DFT results

Within vdW-DF-cx, orthorhombic MoO₃ (space group Cmcm) (+1.2% strain applied along the [001] axis) is found to have a calculated electronic band gap of 0.00 eV. Experiment gives unstrained MoO3 (Pnma) a band gap of 2.8 eV (powder, diffuse reflectance).
orthorhombic ordered Cd₀.₅Zn₀.₅Sn₂O₅ (space group Amm2) was studied in revTPSS (remark: doubtful: it includes the strain energy of another functional's geometry), where its formation energy equals -1.50 eV atom⁻¹.
galena (PbS) (space group Fm-3m) (at 3 GPa) was studied in PBE (remark: doubtful: the gap is so narrow that the bands may be inverted), where its CBM effective mass equals 0.13 m0. Experimentally, PbS (halite, Fm-3m) at ambient pressure has an electron mass of 0.16 m_e.
A free-standing 2D crystal of BiSbSe₃ was studied in PBE, where its calculated lowest direct band-gap energy E_dir equals 1.067 eV.
Within LDA, Na (space group Im-3m) is found to have an elastic modulus C44 of 7.02 GPa and a Poisson's ratio (Voigt–Reuss–Hill average) of 0.352. Experiment gives Na (Im-3m) a C44 of 4.19 GPa (single crystal, 299 K, adiabatic) and a Poisson's ratio of 0.315.
Within PBE, rhombohedral LaGaO3 (space group R-3c) (+1.5% biaxial strain in the (0001) plane) is found to have a strain energy per atom of 5.852 meV/atom and an average in-plane stress (tensile positive) of 5.021 GPa.
rhombohedral InMnBr₃ (space group R3m) was studied in PBEsol (remark: not the ground state; without LO-TO splitting), where its highest phonon wavenumber at q = 0 (without LO–TO splitting) equals 166 cm⁻¹.
trigonal ordered CuS₀.₅Se₀.₅ (space group P3m1) was studied in MACE-MPA-0 (machine-learned potential), where its Hill-averaged shear modulus GH equals 16.87 GPa, its VRH Young's modulus equals 46.65 GPa, its elastic modulus C11 equals 84.91 GPa, its elastic modulus C12 equals 57.05 GPa, its elastic modulus C13 equals 49.93 GPa and its elastic modulus C33 equals 116.1 GPa.
Within PBEsol, Sc3Ga2N5 (space group C2/m) (-0.75% biaxial strain in the (001) plane) is found to have a calculated electronic band gap of 1.05 eV.
Within r2SCAN+D3(BJ), anti-CdCl2-type Cs2O (space group R-3m) (remark: without LO-TO splitting) is found to have a highest phonon wavenumber at q = 0 (without LO–TO splitting) of 282 cm⁻¹.
cubic perovskite CsHgF₃ (space group Pm3̄m) (-1% biaxial strain parallel to (001)) was studied in PBE, where its calculated electronic band gap equals 0.60 eV.
rock-salt PbTe (space group Fm-3m) (+0.8% biaxial strain in the (111) plane) was studied in LDA (remark: without LO-TO splitting), where its highest phonon wavenumber at q = 0 (without LO–TO splitting) equals 48 cm⁻¹. When unstrained PbTe (rocksalt, Fm-3m) is measured, the highest zone-centre phonon is 31.46 cm⁻¹ (296 K, inelastic neutron scattering).
Within PET-OMat-S (machine-learned potential), monoclinic TiSnSe₄ (space group P2/m) (remark: doubtful: it includes the strain energy of another functional's geometry) is found to have a formation energy of -0.65 eV atom⁻¹.
Within GFN1-xTB (tight binding), Mo3ReS8 (space group Pmm2) (-1.6% biaxial strain in the (010) plane) (remark: doubtful: it relaxed to a cell whose proportions differ from the given one's by over 8%) is found to have an average volume per atom of 17.3 Å3/atom.
Within PBE, monoclinic LuAlTa₂O₈ (space group P2) (remark: doubtful: it includes the strain energy of another functional's geometry) is found to have a formation energy of -3.06 eV atom⁻¹.
Within B3PW91, hexagonal ordered Hg₀.₅Cd₀.₅S (space group P6₃mc) is found to have a calculated lowest direct band-gap energy E_dir of 1.346 eV.
tetragonal VTaC₂ (space group I4₁/amd) (+2% strain applied along the [100] axis) was studied in PBEsol, where its lattice parameter c equals 8.552 Å, its crystallographic density Dx equals 10.49 g/cm^3, its mean nearest-neighbour distance equals 2.111 Å, its d_min(Ta–first shell) equals 2.153 Å, its distance from tantalum to the furthest atom in its first coordination sphere equals 2.202 Å and its strain averaged over the two transverse directions equals -0.298 %.
Within PBEsol, strontianite (SrCO₃) is found to have an a of 5.951 Å, a b-axis length of 5.103 Å, a lattice parameter c of 8.414 Å, a crystallographic density Dx of 3.838 g/cm^3 and a mean nearest-neighbour distance of 1.546 Å. Experiment gives it a = 5.11 Å (oP20, on the paper's own axes) and a density of 3.7 g/cm³ (strontianite).
SrPbZr2O6 (space group I-42m) (+1% uniaxial strain along [100]) was studied in PBEsol, where its lattice parameter c equals 8.336 Å, its crystallographic density Dx equals 6.843 g/cm^3, its mean nearest-neighbour distance equals 2.194 Å, its d_min(O–first shell) equals 2.084 Å, its distance from oxygen to the furthest atom in its first coordination sphere equals 2.097 Å and its strain averaged over the two transverse directions equals -0.260 %.
Within optB88-vdW, monoclinic ordered Mg₀.₂₅Cd₀.₅Zn₀.₂₅S (space group Cm) (keeping the MgCd₂ZnSe₄ lattice) is found to have a CBM effective mass of 0.14 m0.
rhombohedral SrFe₂ZrO₆ (space group R32) was studied in PBE (remark: doubtful), where its hole effective mass (harmonic mean over directions) equals 1.547 m0.
rhombohedral MgMnTi₂O₆ (space group R3) was studied in PBE, where its formation energy equals -2.71 eV atom⁻¹.
Within LAK, trigonal Li₂PtC₂ (space group P3̄m1) (+0.5% strain applied along the [112̄0] axis) is found to have an average volume per atom of 14.0 Å3/atom.
Within optB88-vdW, Sn3GeO8 (space group Immm) (+2.25% shear strain between [010] and [100]) is found to have a calculated lowest direct band-gap energy E_dir of 0.724 eV.